First-principles data

formula & symmetry & case & experiment & theory & remark & volume [Å^3/atom] \\
\hline
Ba2SiGe & Amm2 & - & - & GGA-PBEsol & - & 31 \\
Ti$_4$As$_5$ & #87 & - & - & HSE & - & 18 \\
SrCa2Zr3N6 & C2/m & - & - & HSE03 & - & 14 \\
InAl2P2Sb & P3m1 & +2.4% biaxial strain in the (0001) plane & - & PET-OMAD-S (machine-learned potential) & - & 25 \\
KMg4Sb3 & R-3m & - & - & PET-MAD-S 1.6+D3(BJ) (machine-learned potential) & - & 29 \\
alpha-chromium & - & - & volume 11.99 Å³/atom (diffraction) & r²SCAN & - & 11 \\
Al$_2$BAs$_3$ & #119 & -1.5% (001) biaxial strain & - & SCAN+rVV10 & - & 19 \\
ZrNbMoRu & F-43m & - & - & TM & - & 17 \\
SnPbAg$_2$Cl$_6$ & #146 & - & - & TM & doubtful: it relaxed to a cell whose proportions differ from the given one's by over 8% & 26 \\
Ta$_2$Se$_3$ & #11 & -3% (010) biaxial strain & - & GGA-PBEsol & - & 19 \\
Hf$_2$N$_2$S & #71 & - & - & PET-MAD-S 1.6 (machine-learned potential) & - & 17 \\
AlPd$_2$LaMg & #119 & - & - & r²SCAN & - & 21 \\
BiPbAg & #12 & - & - & r2SCAN+SOC & - & 29 \\
Sn$_2$CdMgSb$_4$ & #82 & - & - & rev-vdW-DF2 & - & 36 \\
Ag4Al & Immm & - & - & WC & - & 16 \\
Zn$_2$La$_4$SrBaO$_{10}$ & #97 & - & - & SevenNet-l3i5 (machine-learned potential) & - & 15 \\